DFT results

r2SCAN run on Y4CoGa12 [Im-3m] finished: total magnetic moment per atom = 0.0 μ_B/atom
r2SCAN run on YMnSi [Pnma] finished: G = 58 GPa, E-modulus = 142 GPa
the study of a defect (r2SCAN, against HSE06's band edges) run on danburite (CaSi2B2O8), Cl_{i} defect finished: defect formation energy at mid-gap under the most favorable growth conditions = 3.40 eV, interstitial formation energy at mid-gap (elemental reference) = 2.20 eV
the study of doping limits (r2SCAN+rVV10, against HSE06's band edges) run on chalcopyrite ZnSiP2 finished: p-type doping limit above the VBM = -0.07 eV, n-type Fermi-level pinning position below the conduction band edge = -0.07 eV, lower of the two doping limits, each measured into the gap from its band edge = -0.07 eV
r2SCAN+rVV10 run on CuGa2Te4 [I-4] finished: volume = 29 Å3/atom
r2SCAN run on Sr2Pd2Pt2P3 [I-4m2] finished: G = 49 GPa, E-modulus = 129 GPa
r2SCAN run on L12 Ni3Sn [Pm-3m], (111) face finished: r2SCAN E_ads(H2O, molecular) = -0.28 eV
r2SCAN run on cubic RhSi [P213], (100) face finished: work function Φ = 4.5 eV
r2SCAN run on Y2GeO5 [C2/c] finished: bulk modulus B = 84 GPa
r2SCAN run on SrCaO2 [Pnma] finished: G = 26 GPa, E-modulus = 71 GPa
r2SCAN run on Pd2B [Pnnm], (010) face finished: surface energy γ = 1.7 J/m^2
HSE06 run on NaBiS2 [R-3m] finished: theoretical energy band gap = 2.1 eV; vs measured: NaBiS2 (alloy, Fm-3m): band gap 1.4 eV (nanostructure, optical absorption)
r2SCAN run on LiSr2Ge3 [Fmmm] finished: total magnetic moment per atom = 0.0 μ_B/atom
PBEsol run on Y4AsTe3 [Cmmm] finished: bulk modulus B = 69 GPa
r2SCAN run on V3Mn2Ru [P4/mmm], (103) face (remark: on (103), with the saddle 0.23 eV below the gas) finished: activation barrier Ea for dissociative adsorption of H2O(g) calculated with the r2SCAN functional = 0.00 eV
r2SCAN run on YCo2Si2 [I4/mmm], (105) surface, no spin finished: surface energy γ = 2.0 J/m^2